Simulation summary

cobalt aluminide (CoAl) (space group #166), (10-10) slab, 4.6 Å thick layer; DFT (PBEsol); magnetic moment 0.40 μ_B/atom
tungsten disulfide (WS₂) (space group #194), 2D slab, 4L; PBE+D3(BJ); VBM depth below vacuum 5.08 eV [measured: WS2 (R3m): ionisation energy = 5.74 eV (film, 1 layer)]
Ti₂Pt₂AlAs (space group #31), (100) slab, 7.7 Å thick layer; DFT (PBEsol); calculated band-gap energy 0.00 eV
Sr₂HfTiO₆ (space group #38); MACE-MPA-0 (machine-learned potential); cell volume per atom 13.4 Å^3/atom